Relaxed structures from a DFT study of interstitial N in InAs (F-43m)

They can include metastable forms and reference structures, such as a clean host or a free molecule. Learned potentials proposed many of the starting structures, and made any amorphous part.

A periodic cell (As27In27N, charge -3), relaxed in DD-RSH-CAM:
55
Lattice="9.1235 0 -9.1235 0 9.1235 -9.1235 9.1235 9.1235 0" pbc="T T T"
As 13.697 13.69 -16.905
As 10.647 10.65 -16.722
As 16.725 16.723 -16.723
In 14.939 12.438 -14.937
In 12.447 14.944 -14.931
As 10.627 7.623 -13.663
As 13.686 10.475 -13.682
As 7.634 10.623 -13.657
As 10.471 13.696 -13.676
N 13.686 13.681 -13.686
As 16.905 13.69 -13.695
As 13.687 16.922 -13.688
In 12.436 12.443 -12.43
In 14.928 14.942 -12.443
In 12.162 6.086 -12.16
In 6.091 12.155 -12.155
In 9.115 9.104 -12.028
As 7.465 7.462 -10.784
As 10.743 10.732 -10.747
As 10.624 4.587 -10.622
As 13.664 7.623 -10.624
As 4.59 10.621 -10.614
As 16.724 10.65 -10.649
As 7.631 13.65 -10.615
As 10.647 16.723 -10.65
As 13.678 13.692 -10.464
In 6.088 3.038 -9.074
In 3.026 6.09 -9.063
In 9.121 6.227 -9.126
In 6.22 9.104 -9.132
In 12.028 9.107 -9.119
In 9.123 12.016 -9.124
As 7.624 4.588 -7.624
As 4.582 7.624 -7.622
As 13.655 10.62 -7.636
As 10.614 13.649 -7.634
As 10.773 7.47 -7.474
As 7.503 10.73 -7.503
In 9.129 9.105 -6.217
In 6.095 0.07 -6.094
In 9.079 3.042 -6.084
In 0.063 6.088 -6.096
In 6.085 6.087 -6.087
In 3.035 9.082 -6.087
In 12.156 12.155 -6.093
As 4.561 4.551 -4.563
As 7.619 7.623 -4.583
As 10.614 10.62 -4.593
In 3.031 0.068 -3.032
In 0.052 3.038 -3.038
In 9.063 6.089 -3.028
In 6.09 9.079 -3.033
In 6.098 6.089 -0.059
In 0.001 0.001 0
In 3.038 3.038 -0.046

A periodic cell (As27In27N, charge -1), relaxed in DD-RSH-CAM with forces of up to 0.24 eV/Å left:
55
Lattice="9.1235 0 -9.1235 0 9.1235 -9.1235 9.1235 9.1235 0" pbc="T T T"
As 17.002 16.657 -16.918
As 10.75 10.684 -16.735
As 13.736 13.676 -16.737
In 6.405 9.14 -15.486
In 9.231 12.215 -15.214
In 15.277 12.234 -15.111
In 18.105 15.087 -15.065
As 13.927 16.795 -14.078
As 7.662 10.677 -13.756
As 10.606 7.566 -13.712
As 13.705 10.625 -13.678
As 10.732 13.733 -13.689
As 16.45 13.884 -13.445
In 18.137 12.252 -12.277
In 9.017 9.038 -12.201
In 12.12 12.089 -12.161
In 9.161 15.167 -12.12
In 14.218 15.626 -11.765
N 12.291 16.632 -11.538
As 7.396 7.518 -10.755
As 10.593 4.553 -10.687
As 13.706 7.564 -10.673
As 10.571 10.546 -10.679
As 16.838 10.584 -10.672
As 4.584 10.694 -10.7
As 7.625 13.636 -10.644
As 13.569 13.488 -10.465
As 10.846 16.371 -10.505
In 0.306 9.126 -9.264
In 9.016 6.089 -9.224
In 6.029 9.102 -9.155
In 12.173 9.091 -9.165
In 6.196 2.958 -9.128
In 9.073 12.053 -9.117
In 6.125 15.198 -9.134
In 12.077 14.875 -8.776
As 10.592 7.569 -7.697
As 13.737 10.584 -7.65
As 7.626 4.545 -7.601
As 4.527 7.53 -7.602
As 7.511 10.601 -7.575
As 10.482 13.436 -7.372
In 12.193 6.132 -6.165
In 6.088 6.064 -6.078
In 3.06 9.09 -6.068
In 9.101 9.073 -6.133
In 12.2 12.011 -6.031
As 4.548 4.529 -4.581
As 10.556 10.6 -4.555
As 7.637 7.547 -4.546
In 3.354 0.159 -3.438
In 6.123 3.051 -3.073
In 3.018 6.066 -3.06
In 6.119 9.104 -3.043
In 3.084 3.107 -0.058

A periodic cell (As27In27N, charge -2, net moment 1 μB), relaxed in DD-RSH-CAM with forces of up to 0.30 eV/Å left:
55
Lattice="9.1235 0 -9.1235 0 9.1235 -9.1235 9.1235 9.1235 0" pbc="T T T"
As 13.704 13.69 -16.838
As 10.652 10.645 -16.718
As 16.721 16.74 -16.721
In 14.976 12.314 -14.977
In 12.424 15.026 -14.955
As 10.612 7.599 -13.66
As 13.687 10.429 -13.683
As 7.647 10.642 -13.657
As 10.544 13.691 -13.666
N 13.687 13.696 -13.684
As 16.832 13.69 -13.704
As 13.686 16.958 -13.687
In 12.4 12.315 -12.388
In 14.95 15.025 -12.415
In 12.159 6.074 -12.159
In 6.091 12.158 -12.157
In 9.116 9.108 -12.051
As 7.48 7.487 -10.768
As 16.718 10.645 -10.653
As 10.732 10.72 -10.734
As 10.651 16.74 -10.65
As 10.615 4.588 -10.618
As 13.659 7.599 -10.613
As 4.59 10.641 -10.603
As 7.628 13.656 -10.622
As 13.668 13.691 -10.529
In 9.124 0.01 -9.124
In 6.09 3.049 -9.098
In 3.016 6.086 -9.088
In 9.122 6.227 -9.126
In 6.197 9.109 -9.133
In 12.051 9.109 -9.117
In 9.123 12.045 -9.125
As 7.632 4.588 -7.629
As 4.588 7.601 -7.634
As 13.655 10.639 -7.647
As 10.617 13.654 -7.628
As 10.759 7.491 -7.487
As 7.513 10.72 -7.515
In 9.129 9.108 -6.196
In 6.103 0.101 -6.101
In 9.106 3.052 -6.085
In 0.032 6.084 -6.106
In 6.088 6.074 -6.088
In 3.018 9.044 -6.104
In 12.155 12.157 -6.092
As 4.56 4.549 -4.564
As 7.635 7.597 -4.587
As 10.599 10.64 -4.594
In 3.022 0.1 -3.025
In 0.022 3.05 -3.037
In 9.095 6.084 -3.018
In 6.108 9.04 -3.017
In 3.036 3.05 -0.023
In 6.108 6.085 -0.033

A periodic cell (As27In27N, charge +1), relaxed in DD-RSH-CAM with forces of up to 0.23 eV/Å left:
55
Lattice="9.1235 0 -9.1235 0 9.1235 -9.1235 9.1235 9.1235 0" pbc="T T T"
As 13.651 13.697 -16.77
As 16.677 16.766 -16.781
As 10.754 10.58 -16.666
In 9.193 12.14 -15.229
N 11.684 7.528 -13.87
As 7.579 10.678 -13.735
As 16.589 13.59 -13.673
As 10.643 13.708 -13.703
As 13.655 16.739 -13.707
As 9.99 7.478 -13.642
As 13.723 10.689 -13.603
In 12.156 12.23 -12.162
In 15.147 15.219 -12.182
In 8.956 9.302 -11.988
As 10.703 4.707 -10.81
As 4.538 10.678 -10.671
As 7.619 13.695 -10.664
As 10.648 16.741 -10.663
As 7.529 7.599 -10.631
As 13.743 7.704 -10.631
As 10.677 10.687 -10.624
As 16.822 10.693 -10.612
As 13.683 13.698 -10.617
In 12.118 3.088 -9.185
In 9.168 6.122 -9.192
In 6.124 3.069 -9.134
In 3.024 6.113 -9.134
In 0.068 9.141 -9.096
In 6.045 9.158 -9.145
In 12.168 9.151 -9.098
In 9.122 12.183 -9.123
As 7.714 4.547 -7.655
As 4.636 7.553 -7.645
As 10.637 7.624 -7.621
As 7.591 10.649 -7.632
As 13.708 10.679 -7.624
As 10.654 13.685 -7.614
In 8.854 14.965 -6.254
In 6.005 12.123 -6.15
In 6.197 6.063 -6.146
In 12.153 6.096 -6.111
In 9.116 9.144 -6.101
In 15.173 9.13 -6.087
In 12.168 12.163 -6.092
In 3.311 9.091 -6.045
As 4.658 4.534 -4.657
As 7.614 7.623 -4.576
As 10.642 10.656 -4.589
In 3.32 6.175 -3.166
In 3.034 0.024 -3.058
In 0.036 3.084 -3.076
In 9.128 6.106 -3.059
In 6.091 3.058 -3.047
In 6.187 9.189 -3.016
In 6.064 6.068 -0.048

A periodic cell (As27In27N, charge +1, net moment 2 μB), relaxed in DD-RSH-CAM with forces of up to 0.19 eV/Å left:
55
Lattice="9.1235 0 -9.1235 0 9.1235 -9.1235 9.1235 9.1235 0" pbc="T T T"
As 13.657 13.683 -16.765
As 16.66 16.777 -16.823
As 10.726 10.542 -16.644
In 9.194 12.152 -15.228
N 11.645 7.548 -13.763
As 7.536 10.723 -13.756
As 16.655 13.635 -13.708
As 10.653 13.703 -13.7
As 13.661 16.736 -13.712
As 13.727 10.657 -13.638
As 9.911 7.464 -13.465
In 12.179 12.21 -12.187
In 15.183 15.226 -12.207
In 8.868 9.433 -11.947
As 10.741 4.65 -10.758
As 4.538 10.661 -10.659
As 7.604 13.692 -10.672
As 13.713 13.69 -10.656
As 10.654 16.733 -10.667
As 7.549 7.61 -10.635
As 13.741 7.696 -10.647
As 10.687 10.705 -10.619
As 16.821 10.705 -10.638
In 9.195 6.118 -9.211
In 12.177 15.221 -9.17
In 12.117 3.033 -9.137
In 6.128 3.068 -9.137
In 0.057 9.144 -9.126
In 6.045 9.144 -9.13
In 12.17 9.135 -9.109
In 9.117 12.199 -9.121
As 7.725 4.552 -7.672
As 4.636 7.532 -7.642
As 10.644 7.62 -7.622
As 7.592 10.652 -7.632
As 13.703 10.679 -7.638
As 10.675 13.698 -7.625
In 8.881 15.04 -6.316
In 6.217 6.059 -6.144
In 12.161 6.09 -6.115
In 3.265 9.047 -6.054
In 9.121 9.146 -6.111
In 15.172 9.123 -6.1
In 6.033 12.143 -6.129
In 12.167 12.154 -6.095
As 4.639 4.551 -4.671
As 7.628 7.622 -4.578
As 10.645 10.653 -4.588
In 0.054 3.104 -3.08
In 3.293 6.127 -3.119
In 9.131 6.097 -3.058
In 12.161 9.142 -3.062
In 6.045 3.074 -3.048
In 6.187 9.184 -3.024
In 6.046 6.065 -0.052
